Within HSE06@PBE, t-HfO2 (100) (5.4 Å film) is found to have an EA of 1.7 eV. In the lab, HfO2 (phase not stated) shows an electron affinity of 2.5 eV.
MgZn4S5 (11-20) (R3m, rhombohedral) (7.8 Å film) was studied in PET-OMat-S (machine-learned potential), where its surface energy γ equals 0.4 J m⁻².
Within DFT (LDA), Se-site Bi (site 4 of 4) in NbWMo2Se8 (P-6m2, hexagonal) (1 in 24) (remark: doubtful: it includes the strain energy of another functional's geometry) is found to have a substitution energy E_sub of 2.5 eV.
InAlP2 (P3m1) was studied in DFT (PBE), where its a equals 4.042 Å and its unit cell dimension c equals 13.31 Å.
Within DFT (r2SCAN), CsRbFCl (110) (P4mm, tetragonal) (6.3 Å film) is found to have an ionization potential of 6.1 eV.
C-site P (site 1 of 2) in 4H-SiC (P63mc, hexagonal) (under -1.6% of biaxial strain in the (0001) plane, 1 in 16) was studied in DFT (PBEsol) (remark: doubtful), where its substitution energy E_sub equals 3.2 eV.
Within DFT (r2SCAN), the (010) surface of Ga3PAs2 (Imm2) (12.0 Å film) (remark: doubtful: it includes the strain energy of another functional's geometry) is found to have a surface energy γ of 0.7 J m⁻².
The (11-20) surface of Ga2NAs (R3m) (7.1 Å film) was studied in DFT (PBEsol), where its calculated electronic band gap equals 0.5 eV.
Within DFT (PBE), Co3Ge2 (11-20) (P-6m2, hexagonal) (7.7 Å film) (remark: doubtful: it includes the strain energy of another functional's geometry) is found to have a surface energy γ of 1.4 J m⁻².
Within DFT (PBE), awaruite (Ni3Fe) is found to have an a of 3.541 Å, a crystal density of 8.672 g/cm^3, an average distance from each atom to its closest neighbor of 2.504 Å and a shortest interatomic contact of 2.504 Å. As measured, it has a = 3.552 Å (ordered Cu3Au type).
Zn-site Ga (site 3 of 3) in CdZn3Se2Te2 (Pm, monoclinic) (1 in 12) was studied in DFT (PBEsol), where its a equals 7.334 Å, its unit-cell edge length b equals 4.250 Å, its unit cell dimension c equals 7.328 Å, its avg. dopant–NN distance (4 neighbors) equals 2.661 Å and its per-atom volume change ΔV/V_0 equals 1.144 %.
Within vdW-DF-cx, ferroelectric LiNbO3 (11-20) (10.3 Å film) is found to have an ionization potential of 6.9 eV.
ZrN (P63/mmc, hexagonal) was studied in DFT (r2SCAN), where its DOS within ~0.2 eV of E_F equals 0.325 states/eV per atom and its mean carrier speed at the Fermi energy equals 4.965 10⁵ m/s.
wurtzite AlN (10-10) (P63mc, hexagonal) (10.8 Å film) was studied in HSE06@PBE, where its EA equals 2.6 eV. As measured, AlN (P63mc) has an electron affinity of 1.9 eV.
Within SevenNet-l3i5+D3(BJ) (machine-learned potential), Na4Li2CdBr8 (I4/mmm, tetragonal) is found to have a polycrystalline shear modulus in the Voigt-Reuss-Hill approximation of 11.74 GPa, a Young's modulus E in the Hill approximation of 29.99 GPa and a highest Γ-point phonon frequency of the simulation cell of 243.6 cm^-1.
Within DFT (LDA), LaYTa2O8 (C2, monoclinic) is found to have an average distance from Ta to its 4 nearest neighbors of 1.892 Å.
The (11-20) surface of R8 Si (R-3) (16.4 Å film, hydrogen-capped) was studied in DFT (r2SCAN), where its ionization potential equals 4.5 eV.
TiSiC2 (11-20) (P3m1, trigonal) (6.4 Å film) was studied in DFT (PBE), where its ionization potential equals 4.5 eV.
Within LDA (VWN), Nb3CN2 (010) (Immm, orthorhombic) (8.8 Å film) is found to have a calculated electronic band gap of 0.0 eV.
Within GFN1-xTB (tight binding), Al3GaAs4 (P-43m, cubic) is found to have a bulk modulus B of 65 GPa.
TaW (100) (Cmmm, orthorhombic) (11.1 Å film) was studied in DFT (PBE), where its calculated electronic band gap equals 0.0 eV.
rutile SnO2 (P42/mnm, tetragonal) (under -0.8% of biaxial strain in the (001) plane) was studied in DFT (PBEsol), where its a equals 4.735 Å and its unit cell dimension c equals 3.235 Å. As measured, unstrained SnO2 (P42/mnm) has a = 4.74, c = 3.187 Å (powder, room-temperature XRD).
Within r2SCAN+D3(BJ), beta-InSe is found to have a reciprocal of the direction-averaged inverse hole effective mass of 0.231 m₀. In experiments on InSe (hexagonal), the hole mass is 0.5 m_e (in the basal plane).
Within DFT (LDA), a freestanding sheet of MnBi2Se2Te2 (R3m, rhombohedral) (1 layer) (remark: doubtful) is found to have an ionization potential of 5.4 eV.